AlK2O2F (P-3m1) / HSE (remark: without LO-TO splitting) / top optical phonon: 679 cm⁻¹
ordered Ga0.25Al0.75N (P-4m2) / HSE / computed smallest direct gap: 4.590 eV [measured: Ga0.25Al0.75N (alloy, wurtzite, P63mc): band gap 5.25 eV (film, 300 K, deep-UV photoluminescence)]